compound, symmetry, system, measured, method, remark, result
PbGeF8, C2/m, on the lattice of SnGeF8, -, PBE0, -, calculated bandgap 4.9 eV
VNbO4, Cmmm, under biaxial strain of +1% in the (001) plane, -, WC, -, DOS near E_F (about ±0.2 eV) 0.515 states/eV per atom; spin polarization around the Fermi energy 81.04 %; largest atomic spin magnetic moment 1.362 μ_B
Hg3NF3, Pm-3m, -, -, PET-MAD-S 1.6 (machine-learned potential), -, ΔH_f -0.6 eV/atom
Fe7Ni, Im-3m, -, -, PBEsol, -, DOS near E_F (about ±0.2 eV) 0.840 states/eV per atom; spin polarization around the Fermi energy -30.77 %; largest atomic spin magnetic moment 2.626 μ_B
Ti5MoN6, C2/m, -3.6% uniaxial strain along [001], -, PBEsol, -, calculated bandgap 0.0 eV
ordered PbZr0.5Hf0.5O3, P4mm, -, -, PBE, -, calculated smallest direct gap 2.423 eV
GeBi2Te4, -, sheet, -, PBE, -, electron affinity χ 4.2 eV
InN, P6_3/mmc, -, InN (P63mc): volume = 15.39 Å³/atom (diffraction), PBE, -, average volume per atom 13 A^3/atom
TaNbO5, P2/m, under biaxial strain of +0.75% in the (001) plane, -, MACE-MPA-0 (machine-learned potential), doubtful: it relaxed to a cell whose proportions differ from the given one's by over 8%, average volume per atom 18 A^3/atom
wurtzite BeO, P63mc, +2.4% biaxial strain in the (10-10) plane, -, PBEsol, -, "strain energy 11.24 meV atom⁻¹; average in-plane normal stress (+ tensile, − compressive) 10.92 GPa"
CsScCl3, P6_3/mmc, -, -, PBEsol, doubtful: it includes the strain energy of another functional's geometry, ΔH_f -2.1 eV/atom
Sc2Sb2SeTe5, R3m, -, -, SevenNet-0+D3(BJ) (machine-learned potential), without LO-TO splitting, highest Γ-point phonon frequency 219 cm-1
Mn6IrFeN2, Fm-3m, -, -, PBE, -, total magnetic moment per atom 0.5 Bohr magnetons per atom
Mn4Fe4CO, Pmmm, -, -, PBEsol, -, total magnetic moment per atom 1.8 Bohr magnetons per atom
ordered NaTa0.5Nb0.5O3, P4/m, -, -, MACE-MPA-0 (machine-learned potential), -, average volume per atom 12 A^3/atom
LuAlHfO5, Amm2, pressurized to 6 GPa, -, HSE06@PBE, -, calculated smallest direct gap 5.752 eV
A-La2O3, -, under biaxial strain of +1% in the (0001) plane, "unstrained La2O3 (P-3m1): highest zone-centre phonon = 408 cm⁻¹ (single crystal, Raman spectroscopy)", PBE, without LO-TO splitting, highest Γ-point phonon frequency 425 cm-1
ordered BaS0.5Te0.5, R-3m, "under biaxial strain of +1.5% in the (0001) plane, other dimensions fixed", -, r2SCAN, -, calculated smallest direct gap 2.370 eV
CsCl-type AuLi, -, -, -, PBEsol, without LO-TO splitting, highest Γ-point phonon frequency 363 cm-1
TiGaO3, R3c, -, -, PET-OMat-S (machine-learned potential), -, average volume per atom 11 A^3/atom
GaAl3N4, P-43m, -1% biaxial strain in the (001) plane, -, PBE, -, volumetric mass density 3.967 g/cc; mean distance to the closest neighbouring atom 1.908 Å; shortest N nearest-neighbour distance 1.900 Å; longest N–neighbour distance in the first coordination sphere 1.962 Å; perpendicular strain ε_⊥ along the (001) normal 1.028 %
GaN, P63/mmc, -, "GaN (P63mc): formation enthalpy = -160 kJ/mol (298 K, thermochemical tables)", LDA, -, ΔH_f -0.2 eV/atom
B2 AlRu, Pm-3m, -, -, RPBE, -, DOS near E_F (about ±0.2 eV) 0.841 states/eV per atom; Fermi velocity averaged over the Fermi surface 5.296 10⁵ m/s
Ir2CoNi5Si8, Pm, -, -, GFN1-xTB (tight binding), doubtful: it relaxed to a cell whose proportions differ from the given one's by over 8%, average volume per atom 14 A^3/atom
Sn3SSe5, P3m1, -, -, LDA, doubtful: it includes the strain energy of another functional's geometry, ΔH_f -0.4 eV/atom
W3Ag, R-3m, -, -, EAM (force field), -, bulk modulus K 260 GPa
Ti, Fm-3m, -, Ti (phase not stated): Debye temperature = 420 K (low temperature limit), CHGNet 0.3.0 (machine-learned potential), -, Θ_D (elastic) 151.1 K
AlB5N6, P-62m, -, -, rev-vdW-DF2, -, ΔH_f -1.2 eV/atom
ordered Ga0.5Al0.5P, Pmn2_1, under biaxial strain of +3% in the (001) plane, -, PET-OMAD-S+D3(BJ) (machine-learned potential), -, "strain energy 12.62 meV atom⁻¹; average in-plane normal stress (+ tensile, − compressive) 3.325 GPa"
WC-type NbN, P-6m2, -, "NbN (Fm-3m): plasma energy = 8.89 eV (film, Drude-Lorentz fit to a published dielectric function), plasma energy = 10.6 eV (film, ellipsometry)", AM05, -, DOS near E_F (about ±0.2 eV) 0.119 states/eV per atom; polarization-averaged intraband plasma energy 1.652 eV; unscreened plasma energy in the basal plane 1.753 eV; directionally averaged resistivity–mean free path product 57.90 10⁻¹⁶ Ω m²; (ρλ)_ab 51.92 10⁻¹⁶ Ω m²; ρλ product along [001] 75.25 10⁻¹⁶ Ω m²
ordered In0.5Ga0.25Al0.25As, R3m, in the In2GaAlP4 lattice, -, PBE, -, calculated smallest direct gap 0.368 eV
CoNiGeSi, P2_1, "uniaxial strain ∥ [010]: +3%, transverse dimensions constant", -, PBEsol, -, mean distance to the closest neighbouring atom 2.355 Å; shortest Ge nearest-neighbour distance 2.374 Å; longest Ge–neighbour distance in the first coordination sphere 2.865 Å